First-principles data

W4S3Se3Te2 (P3m1), Cl substituting for Te (site 1 of 2), 1 in 6
functional: r2SCANh
theoretical largest energy gap near the Fermi level: 0.528 eV
theoretical HOMO-LUMO gap: 0.000 eV

ZnMg$_2$PAs (P3m1, no. 156), neutral As-on-Zn antisite defect, simulation box of 30 atoms
functional: DFT-PBE
theoretical largest energy gap near the Fermi level: 0.205 eV
theoretical HOMO-LUMO gap: 0.000 eV

TiPN$_3$ (Amm2, no. 38)
functional: DFT-PBEsol
theoretical largest energy gap near the Fermi level: 0.530 eV
theoretical HOMO-LUMO gap: 0.530 eV

Ge3Si3N8 (P-6)
functional: HSE06@PBE
theoretical largest energy gap near the Fermi level: 4.487 eV
theoretical HOMO-LUMO gap: 4.487 eV

Ti$_2$SrBaO$_6$ (P4mm, no. 99), neutral O vacancy (site 1 of 4), simulation box of 30 atoms
functional: DFT-r2SCAN
remark: doubtful: the moment doesn't fit the electron count, so bands are partly filled on this k-mesh
theoretical largest energy gap near the Fermi level: 2.022 eV
theoretical HOMO-LUMO gap: 0.000 eV
expt.: Ba0.5Sr0.5TiO3 (alloy, Pm-3m): optical gap = 3.05 eV (film, spin-coated at 5500 rpm on Si, annealed at 850 C, Tauc plot from reflectance)

Zn$_2$BeS$_3$ (P3m1, no. 156), In atom occupying a Zn lattice site (site 2 of 2), 25% In doping
functional: r2SCAN+D4
remark: doubtful: the moment doesn't fit the electron count, so bands are partly filled on this k-mesh
theoretical largest energy gap near the Fermi level: 0.630 eV
theoretical HOMO-LUMO gap: 0.000 eV

GeTi$_3$O$_8$ (C2/m, no. 12)
functional: DFT-r2SCAN
theoretical largest energy gap near the Fermi level: 1.853 eV
theoretical HOMO-LUMO gap: 1.853 eV

CuNaSe (P4/nmm, no. 129)
functional: DFT-HSE06
theoretical largest energy gap near the Fermi level: 1.271 eV
theoretical HOMO-LUMO gap: 1.271 eV

ZrHfS$_2$Te$_2$, P atom occupying a S lattice site (next to 2 Hf and 1 Zr) in a sheet, substituted fraction x = 1/12
functional: optB88-vdW
theoretical largest energy gap near the Fermi level: 0.237 eV
theoretical HOMO-LUMO gap: 0.000 eV

Cd$_5$MgS$_3$Se$_3$ (P3m1, no. 156)
functional: DFT-PBE
theoretical largest energy gap near the Fermi level: 0.831 eV
theoretical HOMO-LUMO gap: 0.831 eV

Mo4SSeTe6 (Pm)
functional: DFT-PBE
theoretical largest energy gap near the Fermi level: 0.417 eV
theoretical HOMO-LUMO gap: 0.417 eV

β-Li$_3$PO$_4$ (Pmn2$_1$, no. 31)
functional: LAK
theoretical largest energy gap near the Fermi level: 7.032 eV
theoretical HOMO-LUMO gap: 7.032 eV
expt.: Li3PO4 (γ, Pnma): band gap = 8.0 eV (single crystal)

FeCaP$_2$O$_7$ (P-1, no. 2), neutral Ca-on-Fe antisite defect, simulation box of 44 atoms
functional: DFT-HSE06
remark: doubtful
theoretical largest energy gap near the Fermi level: 3.822 eV

GaAl3O6 (R3)
functional: PBE0@PBE
theoretical largest energy gap near the Fermi level: 7.726 eV
theoretical HOMO-LUMO gap: 7.726 eV
expt.: GaAl3O6 (alloy, R-3c): band gap = 7.88 eV (film, XPS energy-loss onset)

Sc$_2$CSe (R3m, no. 160), neutral Sc vacancy (7-fold site), simulation box of 28 atoms
functional: r2SCANh
theoretical largest energy gap near the Fermi level: 0.799 eV
theoretical HOMO-LUMO gap: 0.473 eV
total spin moment per cell: 3 μB
maximum site-projected spin moment: 0.931 μB

GeSiO$_4$ (C222$_1$, no. 20), Sb atom occupying a Ge lattice site, substituted fraction x = 1/4
functional: HSE06@PBE
theoretical largest energy gap near the Fermi level: 2.438 eV
theoretical HOMO-LUMO gap: 1.754 eV
total spin moment per cell: 1 μB
maximum site-projected spin moment: 0.193 μB